## K2FeIO6 in R-3m
r2SCAN meta-GGA results
magnetic moment: 0.00 Bohr magnetons per atom

## Li2HgSI2 in Cmc21
HSE06 hybrid DFT results
calculated E_gap: 4.02 eV

## CsPtAlO4 in Pmmn
r²SCAN+rVV10 results
formation energy from the elements: -1.94 eV/atom

## PdSCl in C2/m
HSE06 hybrid DFT results
calculated E_gap: 1.62 eV

## CeCuSe2 in P21/c
r2SCAN meta-GGA results
cell volume per atom: 22.8 Å^3/atom
expt.: volume 22.62 Å³/atom (diffraction)

## Na2(HF)4F2·H2O in C2
r²SCAN+rVV10 results
magnetic moment: 0.00 Bohr magnetons per atom

## FeTiTa2O8 in P2
DFT (PBE) results
cell volume per atom: 11.3 Å^3/atom

## TlBiO2 in P21/m
r2SCAN meta-GGA results
cell volume per atom: 21.3 Å^3/atom

## Cs3V2Br7 in Cmmm
r2SCAN meta-GGA results
largest atom-resolved magnetic moment: 2.48 Bohr magnetons
saturation magnetisation μ_0M_s: 0.00 T
magnetic energy difference ΔE = E_other − EFM (lowest-energy other order): -130 meV per magnetic atom

## MnTi2Br6 in C2/m
r²SCAN+U results
theoretical density: 4.04 g/cm3
E_compound − E_competing phases: -1 meV atom⁻¹

## Sn3Ge2O10 in P21/c
r2SCAN meta-GGA results
calculated E_gap: 2.19 eV

## ZnAl2Se4 in Amm2
r2SCAN meta-GGA results
electronic part of the relative permittivity at the r²SCAN level: 5.75